DFT results

## Zn4Te3S (space group P-43m), Cu substituting for Zn, 25% Cu
PBE results
lattice parameter along the a axis: 5.927 Å
mean dopant-site bond length (CN = 4): 2.531 Å
relative change in volume per atom: -3.741 %

## BiSb3Se3Te3 (space group Cm)
PBE+D3(BJ) results
lattice parameter along the a axis: 19.67 Å
lattice parameter b: 4.179 Å
c-axis lattice parameter: 7.234 Å
crystal density: 6.720 g/cc
mean nearest-neighbour distance: 2.885 Å
∠(a, c) of the conventional cell: 97.11 °

## Ba3N (space group P63/mcm)
PBEsol results
lattice parameter along the a axis: 7.553 Å
c-axis lattice parameter: 6.923 Å
observed: a = 7.642, c = 7.05 Å (experimental cell)

## trigonal MgZnO₂ (magnesium zinc oxide) (space group P3m1, trigonal), Ag(Mg) defect (site 3 of 3), doped with 11.1% silver
PBE results
lattice parameter along the a axis: 3.312 Å
c-axis lattice parameter: 15.80 Å
mean dopant-site bond length (CN = 4): 2.234 Å
relative change in volume per atom: 1.786 %

## orthorhombic WMo₃S₈ (tungsten molybdenum sulfide) (space group Imm2, orthorhombic), Sb(Mo) defect (site 2 of 2), 1 out of 6
PBE+D3(BJ) results
lattice parameter along the a axis: 3.226 Å
lattice parameter b: 23.88 Å
c-axis lattice parameter: 5.588 Å
mean dopant-site bond length (CN = 6): 2.528 Å
relative change in volume per atom: 3.639 %

## orthorhombic Hf₃ZrO₈ (hafnium zirconium oxide) (space group Pmm2, orthorhombic), N(O) defect (site 2 of 6), doped with 3.12% nitrogen
PBEsol results
lattice parameter along the a axis: 3.605 Å
lattice parameter b: 7.091 Å
c-axis lattice parameter: 5.196 Å
mean dopant-site bond length (CN = 2): 2.104 Å
relative change in volume per atom: 0.750 %

## tetragonal CsRbCl₂ (cesium rubidium chloride) (space group P4/mmm, tetragonal)
PBEsol results
lattice parameter along the a axis: 4.760 Å
c-axis lattice parameter: 6.731 Å

## Sc5Ta5Ge6 (space group Pm)
r2SCAN results
lattice parameter along the a axis: 7.754 Å
lattice parameter b: 5.433 Å
c-axis lattice parameter: 7.775 Å
∠(a, c) of the conventional cell: 119.3 °